ScInGaN3 in P3m1, +0.75% uniaxial strain along [1-100]
functional: GGA-PBE
remark: doubtful
relative permittivity εr (electronic contribution, averaged over directions): 7.546
long-wavelength refractive index n∞ averaged over polarisation directions: 2.747

monoclinic Sc5InN6 in P2/m, no. 10
functional: GGA-PBE
remark: doubtful
relative permittivity εr (electronic contribution, averaged over directions): 10.35

cubic Ba2ZrSnO6 in Fm-3m, no. 225, at 5 gigapascals
functional: GGA-PBEsol
relative permittivity εr (electronic contribution, averaged over directions): 4.607
long-wavelength refractive index n∞ averaged over polarisation directions: 2.146
optical birefringence (extraordinary minus ordinary): 0.000

orthorhombic Be2Cd2Se3Te in Pmm2, no. 25
functional: GGA-PBE
remark: doubtful
relative permittivity εr (electronic contribution, averaged over directions): 7.475
long-wavelength refractive index n∞ averaged over polarisation directions: 2.734

TiSiC2 in P3m1, on the lattice of ZrSiC2
functional: GGA-PBEsol
remark: doubtful
relative permittivity εr (electronic contribution, averaged over directions): 14.68
long-wavelength refractive index n∞ averaged over polarisation directions: 3.831

zinc-blende CdS, at 3 gigapascals
functional: GGA-PBE
remark: doubtful
relative permittivity εr (electronic contribution, averaged over directions): 6.147
long-wavelength refractive index n∞ averaged over polarisation directions: 2.479
measured: CdS (hawleyite, F-43m) at ambient pressure: refractive index = 2.5 (at 589 nm); CdS (zincblende, F-43m) at ambient pressure: electronic permittivity = 5.27

Tl2AuCuO2 in C2/m
functional: GGA-PBEsol
remark: doubtful
relative permittivity εr (electronic contribution, averaged over directions): 8.568
long-wavelength refractive index n∞ averaged over polarisation directions: 2.927

β-Si3N4, P63/m symmetry prior to optimization
functional: GGA-PBE
relative permittivity εr (electronic contribution, averaged over directions): 4.247
measured: electronic permittivity = 4

tetragonal ZrPCl in P-4m2, no. 115
functional: GGA-PBEsol
remark: doubtful
relative permittivity εr (electronic contribution, averaged over directions): 19.43
long-wavelength refractive index n∞ averaged over polarisation directions: 4.408

orthorhombic ZrO2 in Pca2_1, no. 29, biaxially strained by +2% in the (100) plane
functional: PBEsol+D3(BJ)
relative permittivity εr (electronic contribution, averaged over directions): 5.563
long-wavelength refractive index n∞ averaged over polarisation directions: 2.359
measured: unstrained ZrO2 (phase not stated): electronic permittivity = 4.8 (refractive index squared), refractive index = 2.19 (average index)

cubic CsAu in Pm-3m, no. 221, uniaxial [111] strain of -2.25%
functional: LDA
remark: doubtful
relative permittivity εr (electronic contribution, averaged over directions): 7.335
long-wavelength refractive index n∞ averaged over polarisation directions: 2.708

rock-salt PbTe in Fm-3m
functional: LDA
remark: doubtful
relative permittivity εr (electronic contribution, averaged over directions): 28.55
long-wavelength refractive index n∞ averaged over polarisation directions: 5.343
measured: electronic permittivity = 32.8 (low temperature), refractive index = 5.7 (infrared)

trigonal CdZnSSe in P3m1, no. 156
functional: GGA-PBE
remark: doubtful
relative permittivity εr (electronic contribution, averaged over directions): 6.758

orthorhombic InAlPAs in Pmm2, no. 25, at 1 gigapascals
functional: GGA-PBE
remark: doubtful
relative permittivity εr (electronic contribution, averaged over directions): 10.56

double perovskite Cs2NaLaCl6
functional: LDA
relative permittivity εr (electronic contribution, averaged over directions): 2.834
long-wavelength refractive index n∞ averaged over polarisation directions: 1.683
optical birefringence (extraordinary minus ordinary): 0.000

tetragonal ordered Sn0.2Si0.8C in I-4m2, no. 119
functional: GGA-PBE
remark: doubtful
relative permittivity εr (electronic contribution, averaged over directions): 7.583
long-wavelength refractive index n∞ averaged over polarisation directions: 2.754